First-principles data

Ir₃Si (space group Pm3̄m, no. 221)
functional: GGA-PBE
volume per atom: 14 Å^3/atom

KSnSb (space group P6₃mc, no. 186)
functional: PET-OMAD-S+D3(BJ) (machine-learned potential)
remark: without LO-TO splitting
highest-frequency Γ mode without LO–TO splitting: 180 cm-1

PtCu₂Al (space group Fm3̄m, no. 225)
functional: r2SCAN+rVV10
remark: doubtful: it includes the strain energy of another functional's geometry
ΔH_f: -0.4 eV per atom

β-Sn
functional: GGA-PBE
average DOS within approximately ±0.2 eV of the Fermi level: 0.466 states/eV per atom
mean Fermi velocity ⟨v_F⟩: 12.93 10⁵ m/s

Hf₂Pd (space group I4/mmm, no. 139)
functional: GGA-PBE
volume per atom: 20 Å^3/atom
experiment: volume = 19.48 Å³/atom (diffraction)

rocksalt PbSe, under 6 GPa pressure
functional: GGA-PBEsol
remark: without LO-TO splitting
highest-frequency Γ mode without LO–TO splitting: 89 cm-1
experiment: PbSe (Fm-3m) at ambient pressure: zone-centre TO phonon = 44 cm⁻¹ (300 K)

WMoCSi (space group P3m1, no. 156)
functional: r²SCAN
average DOS within approximately ±0.2 eV of the Fermi level: 0.314 states/eV per atom
mean Fermi velocity ⟨v_F⟩: 4.607 10⁵ m/s
isotropically averaged Drude plasma energy: 3.925 eV
basal-plane Drude plasma energy ħω_p: 3.386 eV
intraband plasma energy for polarisation parallel to the c axis: 4.825 eV
directionally averaged resistivity–mean free path product: 16.30 10⁻¹⁶ Ω m²

NiAg₂Al (space group F4̄3m, no. 216)
functional: PET-OMat-S (machine-learned potential)
stiffness matrix element C11: 115.3 GPa
stiffness matrix element C12: 118.8 GPa
stiffness matrix element C44: 34.32 GPa

AgCuSb₂ (space group P3̄m1, no. 164)
functional: WC
average DOS within approximately ±0.2 eV of the Fermi level: 0.430 states/eV per atom
mean Fermi velocity ⟨v_F⟩: 7.706 10⁵ m/s

Al₂SbP (space group P4̄m2, no. 115)
functional: GGA-PBE
volume per atom: 25 Å^3/atom

α-LiAlO₂ (space group R3̄m, no. 166), biaxial ε_∥ = +0.8%, (112̄0) plane
functional: r²SCAN
E_strained − E_unstrained: 0.918 meV atom⁻¹
average in-plane stress (tensile positive): 2.911 GPa

GaSb, under 0.5 GPa pressure
functional: CHGNet 0.3.0+D3(BJ) (machine-learned potential)
volume per atom: 28 Å^3/atom

cubic BAs (space group F4̄3m, no. 216), biaxial ε_∥ = -3%, (001) plane
functional: PET-OMat-S+D3(BJ) (machine-learned potential)
E_strained − E_unstrained: 25.25 meV atom⁻¹
average in-plane stress (tensile positive): -10.34 GPa

GaBAsSb (space group R3m), +2.4% biaxial strain in the (0001) plane
functional: GGA-PBEsol
volume per atom: 21 Å^3/atom

TaWSi4 (space group P4/mmm)
functional: r²SCAN
volume per atom: 14 Å^3/atom

rocksalt NaH
functional: revTPSS
conduction-band effective mass: 0.48 mₑ